Calculations on MgAl₃ intermetallic (space group No. 65) ((001) biaxial strain, ε = +3%) with DFT-r2SCAN yield an atomic volume of 17.8 Å^3/atom.

With DFT-PBE, we obtain for BAlP2 (space group R3m) an atomic volume of 16.2 Å^3/atom.

In the lab, HfH2 (I4/mmm) shows a volume of 8.79 Å³/atom (diffraction). Calculations on fluorite HfH2 (space group Fm-3m) with DFT-PBEsol yield an atomic volume of 8.5 Å^3/atom.

With DFT-PBEsol, we obtain for HfSi4C3Ge2 (space group I-4m2) (-3% uniaxial strain along [001]) an atomic volume of 14.8 Å^3/atom.

Calculations on In₂SeS (space group No. 187) ((0001) biaxial strain, ε = -1.5%) with PBE+D3(BJ) yield an atomic volume of 27.4 Å^3/atom.

With DFT (LDA), we obtain for Pb₄C₃Ge (space group No. 156) an atomic volume of 20.5 Å^3/atom.

With GFN1-xTB (tight binding), we obtain for tin silicide (SnSi₃) (space group No. 42) (+3% strain applied along the [001] axis) an atomic volume of 25.7 Å^3/atom.

With revPBE, we obtain for Na₂LiSbO₄ (space group No. 187) an atomic volume of 14.4 Å^3/atom.

Calculations on barium strontium tantalum oxide (BaSrTa₂O₆) (space group No. 123) (-1.6% strain applied along the [100] axis) with PET-MAD-S 1.6 (machine-learned potential) yield an atomic volume of 13.2 Å^3/atom.

Calculations on NaSrHg₂ intermetallic (space group No. 225) with PBE+rVV10L yield an atomic volume of 28.7 Å^3/atom.

Calculations on chromium molybdenum oxide (CrMoO₆) (space group No. 25) with DFT-PBE yield an atomic volume of 15.3 Å^3/atom.

With DFT-PBEsol, we obtain for TaMoW₂ intermetallic (space group No. 47) an atomic volume of 16.0 Å^3/atom.

With DFT-PBE, we obtain for thallium bismuth selenide (TlBiSe₂) (space group No. 166) an atomic volume of 30.8 Å^3/atom.

Calculations on InGa2P3 (space group P3m1) with DFT-PBEsol yield an atomic volume of 21.8 Å^3/atom.

As measured, AlBO3 (R-3c) has a volume of 7.91 Å³/atom (diffraction). With CHGNet 0.3.0 (machine-learned potential), we obtain for calcite-type aluminum orthoborate (space group No. 167) an atomic volume of 8.1 Å^3/atom.

Calculations on barium lead hafnium oxide (BaPbHf₂O₆) (space group No. 123) with PW91 yield an atomic volume of 14.5 Å^3/atom.

Calculations on CoAuSi4 (space group R-3m) (+1.6% biaxial strain in the (10-10) plane) with PET-OMAD-S (machine-learned potential) yield an atomic volume of 15.1 Å^3/atom.

With DFT-PBEsol, we obtain for hafnium zirconium molybdenum nitride (HfZrMo₂N₄) (space group No. 25) ((001) biaxial strain, ε = +2%) an atomic volume of 10.9 Å^3/atom.

In experiments on MgPd (Pm-3m), the volume is 15.19 Å³/atom (diffraction). Calculations on CsCl-type MgPd (space group Pm-3m) with DFT-PBEsol yield an atomic volume of 15.6 Å^3/atom.

With DFT-PBEsol, we obtain for barium hafnium oxide (Ba₂HfO₄) (space group No. 139) an atomic volume of 16.4 Å^3/atom.

Experimentally, K2Se (Fm-3m) at ambient pressure has a volume of 37.69 Å³/atom (diffraction). Calculations on K2Se (space group P63/mmc) (at 0.5 GPa) with DFT-PBE yield an atomic volume of 31.9 Å^3/atom.

With SevenNet-l3i5+D3(BJ) (machine-learned potential), we obtain for spinel tin(IV) nitride (space group No. 227) an atomic volume of 13.4 Å^3/atom.

With DFT-PBE, we obtain for PtNi5 (space group Pmmm) (-2% uniaxial strain along [001]) an atomic volume of 11.7 Å^3/atom.

With DFT (LDA), we obtain for tantalum niobium nitride (Ta₃Nb₄N₇) (space group No. 12) (P = 3 GPa) an atomic volume of 10.3 Å^3/atom.

With r2SCAN+D3(BJ), we obtain for tantalum tungsten molybdenum selenide (TaWMo₂Se₈) (space group No. 25) ((010) biaxial strain, ε = +2.25%) an atomic volume of 21.6 Å^3/atom.

With PET-OMAD-S (machine-learned potential), we obtain for MgCdZn2O4 (space group Pm) (+3.6% uniaxial strain along [010]) an atomic volume of 12.9 Å^3/atom.

Experimentally, unstrained InN (P63mc) has a volume of 15.39 Å³/atom (diffraction). With WC, we obtain for wurtzite InN (space group P63mc) (-3.6% biaxial strain in the (11-20) plane) an atomic volume of 14.9 Å^3/atom.

Calculations on In4SbAs2P (space group P-42m) (-1% biaxial strain in the (110) plane) with SevenNet-0 (machine-learned potential) yield an atomic volume of 30.1 Å^3/atom.

Calculations on cadmium zinc telluride (CdZnTe₂) (space group No. 160) with vdW-DF-C09 yield an atomic volume of 32.0 Å^3/atom.

Calculations on HfVN2 (space group P4/mmm) (spins ferromagnetic) with DFT-PBEsol yield an atomic volume of 10.1 Å^3/atom.

Calculations on NiCo3Si8 (space group Cmmm) with GFN1-xTB (tight binding) yield an atomic volume of 13.9 Å^3/atom.

Calculations on barium gold vanadium oxide (Ba₄AuVO₆) (space group No. 63) with PBE+U yield an atomic volume of 19.7 Å^3/atom.